Computed values

At the r2SCAN level, Lu4Pt3 (P4/mmm) shows a volume of 22.1 Å³/atom. As measured, I2 Sr1 (Pbca) has a volume of 41.18 Å³/atom (diffraction). According to r2SCAN+rVV10, I2 Sr1 (#225) has a volume of 42.2 Å³/atom. At the r2SCAN+rVV10 level, Ba2 Be1 Si3 (#44) shows a volume of 24.3 Å³/atom. According to r2SCAN+U, HgNiF6 (R-3) has a volume of 12.6 Å³/atom. According to r2SCAN, F6 K1 La1 Li2 (#123) has a volume of 11.7 Å³/atom. At the optB86b-vdW level, tetragonal LiInO2 shows a volume of 11.0 Å³/atom. At the r2SCAN+rVV10 level, Cu8 K1 Se8 (#65) shows a volume of 20.9 Å³/atom. At the r2SCAN+rVV10 level, B1 S2 Ta2 (#164) shows a volume of 16.5 Å³/atom. At the r2SCAN+rVV10 level, Bi1 Cl6 Cs2 K1 (#148) shows a volume of 34.6 Å³/atom. According to r2SCAN, Ni1 P3 Si2 (#44) has a volume of 17.1 Å³/atom. At the r2SCAN+rVV10 level, PbW2O2Cl6 (Immm) shows a volume of 20.7 Å³/atom. At the r2SCAN level, Sn5 Sr1 (#191) shows a volume of 28.7 Å³/atom.